Simulation summary

crystal & space group & system & functional & remark & result & experimental value \\
\hline
Al$_5$AsSb$_4$ & R3m & biaxially strained by -1.6% in the (0001) plane & r²SCAN & - & volume 27.5 Å^3/atom & - \\
Ca$_5$NbO$_6$ & C2/m & - & GGA-PBEsol & doubtful: a missing or small moment may come from starting with too little spin, or none & near-Fermi-level density of states (DOS, window half-width ≈ 0.4 eV) 0.474 states/eV per atom & - \\
BaCuGa & P-6m2 & - & HSE & without LO-TO splitting & highest phonon wavenumber at q = 0 (without LO–TO splitting) 144 1/cm & - \\
AgCa$_2$Mg$_3$ & R-3m & - & GGA-PBEsol & - & G$_{VRH}$ 19.66 GPa; polycrystalline Young's modulus (Hill) 50.06 GPa; elastic stiffness constant C$_{11}$ 62.99 GPa; elastic stiffness constant C$_{12}$ 24.25 GPa; elastic stiffness constant C$_{13}$ 21.83 GPa; elastic stiffness constant C$_{33}$ 69.26 GPa & - \\
Hf2Zr2S3Se5 & P3m1 & +3% biaxial strain in the (0001) plane, other dimensions held & rev-vdW-DF2 & - & strain energy 19.66 meV/atom; mean biaxial stress (tension positive) 4.125 GPa & - \\
AgLaSn & P4/nmm & - & GGA-PBEsol & - & intrinsic resistivity at 300 K 57.3 μΩ-cm & - \\
CdFr$_2$I$_6$Zn & P-3m1 & - & GGA-PBEsol & - & computed energy gap 1.82 eV & - \\
Pt$_2$S$_2$Se$_4$W & P3m1 & - & HSE & doubtful: it includes the strain energy of another functional's geometry & formation energy from the elements -0.37 eV atom⁻¹ & - \\
pyrite PdSe$_2$ & - & biaxially strained by +1.5% in the (001) plane & r²SCAN & - & volume 20.4 Å^3/atom & unstrained PdSe2 (Pbca): volume = 21.20 Å³/atom (diffraction) \\
BiNbOs & F-43m & - & GGA-PBEsol & without LO-TO splitting & highest phonon wavenumber at q = 0 (without LO–TO splitting) 179 1/cm & - \\
C$_2$N$_4$Sn & Pn-3m & - & PET-MAD-S 1.6+D3(BJ) (machine-learned potential) & - & lowest ω$_{opt}$(Γ) (< 0 if imaginary) -168.2 1/cm & - \\
γ-MoC & P-6m2 & -1% biaxial strain in the (0001) plane & PET-OMAD-S (machine-learned potential) & - & volume 10.0 Å^3/atom & - \\
Hf$_4$RhZn & P4/mmm & biaxially strained by +3% in the (001) plane & optB86b-vdW & - & near-Fermi-level density of states (DOS, window half-width ≈ 0.2 eV) 0.633 states/eV per atom; strain energy 18.40 meV/atom; mean biaxial stress (tension positive) 5.344 GPa & - \\
GeS$_4$Sn & I-4 & biaxially strained by +3% in the (100) plane & GGA-PBEsol & - & volume 26.6 Å^3/atom & - \\
CuF$_6$Mn & R-3 & - & CHGNet 0.3.0 (machine-learned potential) & not the ground state & lowest ω$_{opt}$(Γ) (< 0 if imaginary) 103.3 1/cm & - \\
monoclinic Cu2SiS3 & Cc & +1.2% uniaxial strain along [001] & r²SCAN & - & largest S–ligand distance in the first coordination shell 2.326 Å; ⟨ε$_⊥$⟩ -0.348 % & - \\
MgSF & C2/m & - & HSE & - & computed minimum vertical band gap 1.457 eV & - \\
Al$_2$NOSc$_4$Zr$_2$ & I4/mmm & - & r²SCAN & without LO-TO splitting & highest phonon wavenumber at q = 0 (without LO–TO splitting) 557 1/cm & - \\
CsRb2Na3P2 & R-3m & - & PBEsol+D3(BJ) & - & lowest ω$_{opt}$(Γ) (< 0 if imaginary) -26.88 1/cm & - \\
InAg & P63/mmc & - & r²SCAN-L & - & volume 23.4 Å^3/atom & - \\
CdCu$_2$S$_2$SeSnTe & P1 & - & GGA-PBEsol & - & volume 23.5 Å^3/atom & - \\
Hg$_2$SeTe$_3$Zn$_2$ & P3m1 & biaxially strained by -1.6% in the (10-10) plane & r²SCAN & - & strain energy 3.634 meV/atom; mean biaxial stress (tension positive) -1.231 GPa & - \\
MoV$_8$W & P-1 & - & HSE12s & - & near-Fermi-level density of states (DOS, window half-width ≈ 0.4 eV) 0.954 states/eV per atom; ΔH$_{mix}$ relative to MoV$_4$ (I4/m) and WV$_4$ (I4/m) 5.280 meV/atom & - \\
Ag$_4$Br$_2$KN & R-3m & - & r²SCAN & - & near-Fermi-level density of states (DOS, window half-width ≈ 0.4 eV) 0.147 states/eV per atom & - \\
Li$_4$Sb$_2$Sr & R-3m & - & GGA-PBEsol & - & elastic stiffness constant C$_{13}$ 9.46 GPa; elastic stiffness constant C$_{33}$ 67.01 GPa; elastic stiffness constant C$_{44}$ 20.26 GPa; Poisson's ratio (Hill) 0.173; longitudinal sound velocity v$_l$ (polycrystalline) 4.240 km s⁻¹; transverse elastic wave velocity in the polycrystal 2.666 km s⁻¹ & - \\
CoNi & R-3m & - & DFT-LDA & - & net magnetic moment μ 1.07 μB per atom & Co0.5Ni0.5 (alloy, Fm-3m): saturation moment per atom = 1.14 μB \\
AlIn$_3$Sb$_4$ & R3m & - & r²SCAN & - & formation energy from the elements -0.24 eV atom⁻¹ & - \\
As$_2$Ca$_2$CsK & P4mm & using the CsKCa$_2$P$_2$ cell parameters & GGA-PBEsol & - & lowest ω$_{opt}$(Γ) (< 0 if imaginary) 52.22 1/cm; average high-frequency dielectric constant 6.178; n$_∞$ (orientational average) 2.486 & - \\
LaMgPd$_2$Zn & I-4m2 & - & SCAN+rVV10 & doubtful: it includes the strain energy of another functional's geometry & formation energy from the elements -0.72 eV atom⁻¹ & - \\
Cd3Zn5S8 & P3m1 & on the lattice of Mg3Zn5S8 & GGA-PBEsol & - & computed minimum vertical band gap 1.385 eV & - \\
CdCsNaS$_4$Sn & I-4 & - & HSE & without LO-TO splitting & highest phonon wavenumber at q = 0 (without LO–TO splitting) 353 1/cm & - \\
AgBa$_2$Br$_6$Li & R3 & - & HSE & - & computed minimum vertical band gap 4.327 eV & - \\